| Compound | Space group | System | measured | Theory | Result |
|---|---|---|---|---|---|
| TiVO4 | P-421m | +1.5% biaxial strain in the (001) plane | - | LAK | net magnetization 0.17 μ_B/atom |
| AlFe2BiO6 | R3 | -1.5% biaxial strain parallel to (0001) | - | DFT-PBE | volume 11.1 Å3/atom |
| CuSbS2O8 | Pm | -2.4% biaxial strain parallel to (001) | - | DFT-PBEsol | distance from copper to the furthest atom in its first coordination sphere 2.031 angstrom; strain perpendicular to the (001) plane 1.064 % |
| Cr3BiLi4O8 | R-3m | - | - | PBE+U | highest spin magnetic moment among all atomic sites 2.970 μB |
| Sn3Ag12Sb | Pmm2 | [100] axis strained uniaxially by +1% | - | DFT-PBEsol | distance from antimony to the furthest atom in its first coordination sphere 3.004 angstrom; average strain perpendicular to the loading direction -0.378 % |
| Ge4SSe3 | Pm | -0.5% biaxial strain parallel to (001) | GeS0.25Se0.75 (alloy, Pnma): band gap 1.27 eV (nanostructure, diffuse reflectance) | HSE06@PBE | computed energy band gap 1.21 eV |
| Ga2In4YLu | Pmm2 | - | - | DFT-PBEsol | distance from yttrium to the furthest atom in its first coordination sphere 3.184 angstrom |
| Pb2Ir2O7 | Fd-3m | +2% biaxial strain parallel to (111) | - | HSE06@PBE | computed smallest valence-to-conduction band gap at the same k-point 0.627 eV |